First-principles data

W2Ir3Zn (space group P4/mmm) | optB86b-vdW | density of states within about 0.2 eV of the Fermi level: 0.481 states/eV per atom
CdI2-type silicon disulfide | optB88-vdW (remark: without LO-TO splitting) | highest zone-center phonon frequency: 550 cm⁻¹ [expt.: SiS2 (bulk chain structure of edge-sharing tetrahedra, Ibam): highest zone-centre phonon = 630 cm⁻¹ (Raman)]
ZnMgKBO<sub>3</sub>Cl<sub>2</sub> (space group R3, #146) | SCAN (remark: doubtful: it includes the strain energy of another functional's geometry) | energy of mixing from KZn2BO3Cl2 and KMg2BO3Cl2 in the R32 structure: -1.638 meV/atom
CaAlGaTe4 (space group Ama2) | PBEsol | formation energy: -0.7 eV per atom
Rh3P3I5Br (space group P31m) | rVV10 | bulk modulus: 41 GPa
GaAlSc (space group I4/mmm, #139) | PBEsol | resistivity at 300 K: 18 μΩ cm
GaFe<sub>7</sub> (space group I4/mmm, #139), under biaxial strain of +1.5% in the (110) plane | r2SCAN | net magnetic moment: 2.2 μB per atom
Al<sub>3</sub>ZnCa<sub>3</sub>Ge<sub>2</sub> (space group P-62m, #189) | SOGGA | formation energy: -0.5 eV per atom
ordered Cd<sub>0.25</sub>Hg<sub>0.5</sub>Zn<sub>0.25</sub>Te (space group R3m, #160) | HSE06 | calculated smallest direct gap: 0.576 eV | hole mass (harmonic mean over directions): 0.118 m_e
ordered W<sub>0.5</sub>Mo<sub>0.5</sub>Ru<sub>2</sub>Rh (space group Amm2, #38) | PET-OMAD-S (machine-learned potential) | bulk modulus: 295 GPa
Zn<sub>2</sub>Au<sub>2</sub>ZrSr (space group P-3m1, #164) | PBEsol | density of states within about 0.2 eV of the Fermi level: 0.642 states/eV per atom | shear modulus (Hill average): 25.93 GPa | Young's modulus (Hill average): 69.71 GPa | elastic constant C11: 158.0 GPa | elastic constant C12: 88.53 GPa | elastic constant C13: 33.89 GPa
MgZnO2 (space group Cmmm), +1.5% biaxial strain in the (001) plane, other dimensions held | r²SCAN0 | calculated band gap: 4.7 eV [expt.: Mg0.5Zn0.5O (alloy): band gap = 4.5 eV (film)]